First-principles data

Q: What does r²SCAN give for CoSi<sub>4</sub> in No. 139?
A: The volume is 14 Å3/atom.

Task: estimate the GGA-PBEsol result for HgIn<sub>14</sub>Se<sub>14</sub> in No. 146.
Answer: volume 31 Å3/atom

Q: What does r2SCAN+rVV10 give for monoclinic Gd<sub>2</sub>O<sub>3</sub> in No. 12?
A: The volume is 14 Å3/atom.
When Gd2O3 (Ia-3) is measured, the volume is 15.70 Å³/atom (diffraction).

Q: What does rev-vdW-DF2 give for SrAu<sub>2</sub>SnSe<sub>4</sub> in No. 23?
A: The volume is 28 Å3/atom.

Q: What does MS2 give for MgZr<sub>2</sub>TiN<sub>4</sub> in No. 166?
A: The volume is 11 Å3/atom.

Task: estimate the r²SCAN result for Pd<sub>15</sub>CuBeBi<sub>7</sub> in No. 1.
Answer: volume 18 Å3/atom

Q: What does r²SCAN give for PbSiC<sub>2</sub> in No. 122?
A: The volume is 14 Å3/atom.

Q: What does r²SCAN give for ZrAs<sub>2</sub> in No. 58?
A: The volume is 20 Å3/atom.
Experiment gives ZrAs2 (Pnma) a volume of 18.87 Å³/atom (diffraction).